Computed values

[DFT-r2SCAN] Y2Sc5N7 [R-3m]: E_f = -2.12 eV per atom
[vdW-DF] Na3LiS4 [P-6m2], (11-20) surface, 8.6 Å film (remark: doubtful: it includes the strain energy of another functional's geometry): surface energy per unit area = 0.50 J/m2
[DFT-PBE] L11 PtPd, (11-20) surface plane, 6.9 Å film: D(E) averaged from about 0.2 eV below to about 0.2 eV above E_F = 1.768 states/eV per atom
[rev-vdW-DF2] beta-MgCl2 [P-3m1]: elastic tensor component C44 = 5.49 GPa, Poisson's ratio ν_H in the Hill approximation = 0.259
[PET-OMAD-S (machine-learned potential)] Cd5S3Se2 [I-4m2], (100) surface, 4.2 Å film: surface energy per unit area = 0.33 J/m2
[PET-OMat-S (machine-learned potential)] gamma-Ge3N4, nitrogen-site carbon, 1 in 16: ΔE_sub = 2.89 eV
[DFT-r2SCAN] MgCNi3 [R-3m, rhombohedral], carbon-site nitrogen, 1 in 7: ΔE_sub = -0.43 eV
[PBE0@PBE] ordered In0.5Ga0.5S0.5Se0.5 [R3m, rhombohedral], nanosheet, 1 layer: theoretical band gap = 2.85 eV
[DFT-r2SCAN] ordered In0.5Ga0.5As0.5Sb0.5 [Pmm2, orthorhombic]: enthalpy of mixing ΔH_mix from the P-4m2 end members In2AsSb and Ga2AsSb = 20.31 meV/atom
[HSE06@PBE] hexagonal CdTe, (10-10) surface plane, 16.2 Å film: theoretical band gap = 1.69 eV; vs measured: CdTe (wurtzite, P63mc): band gap 1.53 eV (nanostructure, micro-photoluminescence)
[RPBE+D3] Al3P2As [P3m1], (11-20) surface, 9.9 Å film: VBM depth below vacuum = 5.48 eV
[DFT-PBE] EuPd2Si2 [I4/mmm, tetragonal]: max. atomic spin moment m_s = 6.578 μB
[r2SCAN+D3(BJ)] zinc-blende BP [F-43m, cubic], (110) surface plane, 12.8 Å film (remark: doubtful: it includes the strain energy of another functional's geometry): surface energy per unit area = 2.37 J/m2
[PBE+D3(BJ)] TaMo2SnSe6S2 [P-6m2, hexagonal]: E_f = -0.57 eV per atom
[DFT-PBE] CsMn2P2 [I4/mmm], (101) surface, 11.1 Å film: average nearest-neighbour interatomic distance = 2.510 angstrom, slab thickness between the outermost nuclei = 9.875 angstrom, min. internuclear distance = 2.214 angstrom
[DFT-PBE] ordered Mg0.75Zn0.25O [C2/m, monoclinic], (010) surface plane, 7.5 Å film (remark: doubtful: it includes the strain energy of another functional's geometry): surface energy per unit area = 2.01 J/m2
[PET-MAD-S 1.6+D3(BJ) (machine-learned potential)] Bi2Sb2Te5Se [Cm]: atomic volume = 32.9 Å³/atom
[MACE-MPA-0 (machine-learned potential)] Al2InB3N6 [Cm]: bulk modulus B = 160 GPa
[rev-vdW-DF2] gamma-GaSe [R3m], sheet, 1 layer: energy of cleavage = 0.25 J/m2
[LAK] CuMgZnGaS4 [I-4] (remark: doubtful: it includes the strain energy of another functional's geometry): enthalpy of mixing ΔH_mix from the I-42m end members CuZn2GaS4 and CuMg2GaS4 = 0.996 meV/atom
[PBEsol+D3] In2BAs3 [P3m1, trigonal]: D(E) averaged from about 0.2 eV below to about 0.2 eV above E_F = 0.063 states/eV per atom
[MACE-MPA-0 (machine-learned potential)] PtPdSi [I-4m2, tetragonal] (remark: doubtful): atomic volume = 15.6 Å³/atom
[DFT-PBEsol] GaAl5N6 [P31m, trigonal], nitrogen-site carbon (site 2 of 3), 1 in 18: total spin magnetic moment of the cell = 0.999 μB, max. atomic spin moment m_s = 0.266 μB
[DFT-PBEsol] Cs2PbSnBr4Cl2 [I4/mmm, tetragonal]: hole effective mass (harmonic mean over directions) = 0.085 mₑ
[DFT-PBEsol] ordered Zr0.5Ti0.5N [R-3m, rhombohedral], titanium-site niobium, 1 in 7: D(E) averaged from about 0.4 eV below to about 0.4 eV above E_F = 0.395 states/eV per atom
[DFT-PBEsol] ZnSiCS [R3m, rhombohedral], (11-20) surface plane, 8.2 Å film: average nearest-neighbour interatomic distance = 1.971 angstrom, slab thickness between the outermost nuclei = 7.688 angstrom, min. internuclear distance = 1.760 angstrom
[revPBE] ordered Hf0.25Zr0.25Ti0.5Se2 [Pmm2, orthorhombic], titanium-site niobium (site 1 of 2), 1 in 4 (remark: doubtful: it includes the strain energy of another functional's geometry): ΔE_sub = 1.39 eV
[DFT-PBEsol] FePtNi2 [Cmmm, orthorhombic]: E_f = -0.08 eV per atom
[PBE+D3(BJ)] SnPt2SSe5 [Cm, monoclinic], nanosheet, 1 layer (remark: doubtful): electron affinity = 4.56 eV
[DFT-PBEsol] InC [P63/mmc]: D(E) averaged from about 0.2 eV below to about 0.2 eV above E_F = 0.443 states/eV per atom, mean carrier speed at the Fermi energy = 6.155 10⁵ m/s
[HSE06@PBE] CaGaGeH [P3m1, trigonal], (11-20) surface plane, 6.2 Å film: VBM depth below vacuum = 4.25 eV
[DFT-PBEsol] CoPd [C2/m], (001) surface, 17.5 Å film: surface energy per unit area = 2.14 J/m2